WC gives rhombohedral ordered Ba0.25Sr0.75F2 (space group R-3m) (-0.5% biaxial strain in the (0001) plane) (remark: doubtful) a directional harmonic mean hole mass ⟨1/m_h*⟩⁻¹ of 2.886 m₀. DFT-PBE predicts that monoclinic ordered Hf0.5Zr0.5O2 (space group P21) (+0.8% biaxial strain in the (100) plane) (remark: doubtful) has a directional harmonic mean hole mass ⟨1/m_h*⟩⁻¹ of 2.646 m₀. optB88-vdW gives trigonal ordered Ga0.5Al0.5P (space group P3m1) (+0.75% uniaxial strain along [11-20]) a directional harmonic mean hole mass ⟨1/m_h*⟩⁻¹ of 0.302 m₀. DFT-PBE gives cubic LiBaLaTeO6 (space group F-43m) (remark: doubtful) a directional harmonic mean hole mass ⟨1/m_h*⟩⁻¹ of 1.275 m₀. r2SCAN+D3(BJ) gives TiBr4 (space group C2/c) (+2.4% biaxial strain in the (001) plane) (remark: doubtful) a directional harmonic mean hole mass ⟨1/m_h*⟩⁻¹ of 1.089 m₀. DFT (LDA) predicts that a free-standing 2D crystal of HfZrTiS6 (hafnium zirconium titanium sulfide) has a directional harmonic mean hole mass ⟨1/m_h*⟩⁻¹ of 0.192 m₀. GLLB-SC predicts that tetragonal In2GaAlP4 (indium gallium aluminum phosphide) (space group P-4m2) (+1% biaxial strain in the (001) plane, other dimensions held) has a directional harmonic mean hole mass ⟨1/m_h*⟩⁻¹ of 0.254 m₀. DFT-PBE predicts that monoclinic In2ScAlN4 (indium scandium aluminum nitride) (space group Pm) has a directional harmonic mean hole mass ⟨1/m_h*⟩⁻¹ of 0.465 m₀. DFT-PBEsol gives monoclinic Hf2N2O (space group Cm) a directional harmonic mean hole mass ⟨1/m_h*⟩⁻¹ of 1.257 m₀. DFT-PBE predicts that rhombohedral InGaAl2O6 (indium gallium aluminum oxide) (space group R3) (+1.6% biaxial strain in the (0001) plane) (remark: doubtful) has a directional harmonic mean hole mass ⟨1/m_h*⟩⁻¹ of 3.040 m₀. WC predicts that monoclinic InGaAl2AsP2Sb (space group Pm) (+0.75% shear strain between [001] and [010]) (remark: doubtful: the gap is so narrow that the bands may be inverted) has a directional harmonic mean hole mass ⟨1/m_h*⟩⁻¹ of 0.152 m₀. DFT-r2SCAN predicts that Ti2Si3C5 (space group P3m1) (on the lattice of Hf2Si3C5) has a directional harmonic mean hole mass ⟨1/m_h*⟩⁻¹ of 0.701 m₀. DFT-PBE gives ZrSi2O6 (space group C222) (+1.5% biaxial strain in the (001) plane) (remark: doubtful) a directional harmonic mean hole mass ⟨1/m_h*⟩⁻¹ of 2.027 m₀. DFT-PBEsol gives rhombohedral BiScO3 (bismuth scandium oxide) (space group R3c) (-0.5% biaxial strain in the (0001) plane) (remark: doubtful) a directional harmonic mean hole mass ⟨1/m_h*⟩⁻¹ of 1.967 m₀. DFT-PBE predicts that α-GaPO4 (space group P3121) (+2% biaxial strain in the (0001) plane, other dimensions held) (remark: doubtful) has a directional harmonic mean hole mass ⟨1/m_h*⟩⁻¹ of 5.588 m₀. DFT-PBEsol predicts that Na2HgI4 (space group I-4) (+1% biaxial strain in the (001) plane) has a directional harmonic mean hole mass ⟨1/m_h*⟩⁻¹ of 0.829 m₀, a strain-induced change in total energy of 0.169 meV atom⁻¹ and a mean in-plane stress σ_∥ (positive = tensile) of 0.057 GPa. DFT (LDA) gives lanarkite-type Pb2MoO5 a directional harmonic mean hole mass ⟨1/m_h*⟩⁻¹ of 1.949 m₀. SCAN gives rhombohedral NaNbN2 (sodium niobium nitride) (space group R-3m) (+1% biaxial strain in the (0001) plane) a directional harmonic mean hole mass ⟨1/m_h*⟩⁻¹ of 0.309 m₀, a strain-induced change in total energy of 2.826 meV atom⁻¹ and a mean in-plane stress σ_∥ (positive = tensile) of 4.303 GPa. revPBE gives a free-standing 2D crystal of PbSe (lead selenide) (-1% uniaxial strain in its plane, at right angles to a shortest lattice vector) a directional harmonic mean hole mass ⟨1/m_h*⟩⁻¹ of 0.121 m₀. DFT-PBE predicts that LaPbAlSnO6 (space group F-43m) (remark: doubtful) has a directional harmonic mean hole mass ⟨1/m_h*⟩⁻¹ of 1.432 m₀. DFT-r2SCAN gives orthorhombic ordered Ge0.25Si0.75 (space group Pmm2) a directional harmonic mean hole mass ⟨1/m_h*⟩⁻¹ of 0.191 m₀. PBE+SOC predicts that 2H delafossite AlCuO2 (at 3 GPa) (remark: doubtful) has a directional harmonic mean hole mass ⟨1/m_h*⟩⁻¹ of 5.247 m₀. As measured, AlCuO2 (delafossite 3R, R-3m) at ambient pressure has a hole mass of 0.9 m_e (single crystal, in the basal plane, 300 K, ARPES). DFT-PBE gives tetragonal ScGaB2N4 (space group P-42m) a directional harmonic mean hole mass ⟨1/m_h*⟩⁻¹ of 1.242 m₀. DFT (LDA) gives orthorhombic Sr2BiTaO6 (strontium bismuth tantalum oxide) (space group Pmm2) (at 4 GPa) (remark: doubtful) a directional harmonic mean hole mass ⟨1/m_h*⟩⁻¹ of 1.121 m₀. DFT-PBEsol predicts that rhombohedral ordered Ge0.4Si0.6 (space group R3m) (+1% biaxial strain in the (0001) plane) has a directional harmonic mean hole mass ⟨1/m_h*⟩⁻¹ of 0.146 m₀, a strain-induced change in total energy of 2.583 meV atom⁻¹ and a mean in-plane stress σ_∥ (positive = tensile) of 1.966 GPa. DFT (LDA) predicts that GeSiO4 (space group Pmn21) has a directional harmonic mean hole mass ⟨1/m_h*⟩⁻¹ of 1.268 m₀. SCAN predicts that tetragonal CdSn3O4 (cadmium tin oxide) (space group P4mm) has a directional harmonic mean hole mass ⟨1/m_h*⟩⁻¹ of 0.861 m₀. DFT-PBEsol gives YScAl2N4 (space group R-3m) (remark: doubtful: the gap is so narrow that the bands may be inverted) a directional harmonic mean hole mass ⟨1/m_h*⟩⁻¹ of 0.408 m₀. PBEsol+D3(BJ) predicts that orthorhombic Ga2Al2P3As (space group Amm2) has a directional harmonic mean hole mass ⟨1/m_h*⟩⁻¹ of 0.245 m₀. DFT-PBE predicts that trigonal Cs3BiSbI9 (space group P3m1) has a directional harmonic mean hole mass ⟨1/m_h*⟩⁻¹ of 1.285 m₀. LAK predicts that trigonal CaTiMoO6 (calcium titanium molybdenum oxide) (space group P312) (remark: doubtful) has a directional harmonic mean hole mass ⟨1/m_h*⟩⁻¹ of 2.042 m₀. DFT-PBE gives a free-standing 2D crystal of Ba3SO6 (remark: doubtful) a directional harmonic mean hole mass ⟨1/m_h*⟩⁻¹ of 1.906 m₀.